Simulation summary

Calculations on Al₅P₂As₃ (R3m) with r2SCAN meta-GGA yield a calculated band-gap energy of 1.71 eV.
Calculations on a sheet of Sn2S3Se with HSE06@PBE yield a calculated direct band gap of 1.053 eV.
Calculations on kagome LuMn6Sn6 (P6/mmm) (+2% biaxial strain in the (0001) plane) with GGA-PBE yield a strain perpendicular to the (0001) plane of -0.737 %.
With MACE-MPA-0 (machine-learned potential), we obtain for BaFe2P2 (I4/mmm) (at 2.5 GPa) a volume per atom of 17.8 A^3/atom. In experiments on BaFe2P2 (I4/mmm) at ambient pressure, the volume is 18.35 Å³/atom (diffraction).
With PET-MAD-S 1.6 (machine-learned potential), we obtain for Pb3S2Se (P-3m1) (-1.6% biaxial strain in the (0001) plane) a volume per atom of 27.3 A^3/atom.
Calculations on NaSr₂LaTi₄O₁₂ (P-42m) (-0.8% biaxial strain in the (001) plane) with revPBE+U yield a strain energy of 1.345 meV atom⁻¹ and a mean in-plane normal stress in the tension-positive convention of -2.237 GPa.
Calculations on Sr₂Bi₂Te₅ (P-3m1) with r2SCAN+rVV10 yield a min. optical phonon freq. at Γ (imag. as negative) of -37.09 cm^-1.
Calculations on Ti₂CdPb (Pmmm) (-1.5% biaxial strain in the (001) plane) with WC yield a DOS within ~0.2 eV of E_F of 0.829 states/eV per atom, an average v_F of 3.073 10⁵ m/s, a strain energy of 5.540 meV atom⁻¹ and a mean in-plane normal stress in the tension-positive convention of -3.079 GPa.
Calculations on WMoCo₆ (P-6m2) (at 2.5 GPa) with GGA-PBEsol yield a volume per atom of 11.0 A^3/atom.
With SevenNet-l3i5 (machine-learned potential), we obtain for MgZnO₂ (P3m1) (at 3 GPa) a volume per atom of 12.0 A^3/atom.
With GGA-PBEsol, we obtain for Mg₃AsH₃ (Pm-3m) a min. optical phonon freq. at Γ (imag. as negative) of -284.3 cm^-1 and an ε_∞ (isotropic average) of 6.220.
With PET-OMat-S (machine-learned potential), we obtain for Mn2Ni4InGa (R-3m) a C11 of 244.3 GPa, a C12 of 107.7 GPa, a C13 of 84.77 GPa, a C33 of 247.8 GPa and a C44 of 33.14 GPa.
Calculations on rock salt CaS (Fm-3m) (-1.5% biaxial strain in the (001) plane) with PBE+D3 yield a calculated direct band gap of 3.314 eV. When unstrained CaS (NaCl structure, Fm-3m) is measured, the smallest direct gap is 5.34 eV (2 K, at X).
With GGA-PBEsol, we obtain for LaLuTa₂O₈ (C2) (-3.6% biaxial strain in the (100) plane) a volume per atom of 12.1 A^3/atom.
With PW91, we obtain for Hg₂Mg₃S₄Se (R3m) (-2% biaxial strain in the (0001) plane) an electron effective mass of 0.10 mₑ.
With RPBE+D3, we obtain for GaBNP (P-6m2) (+1.2% biaxial strain in the (0001) plane) a volume per atom of 15.9 A^3/atom.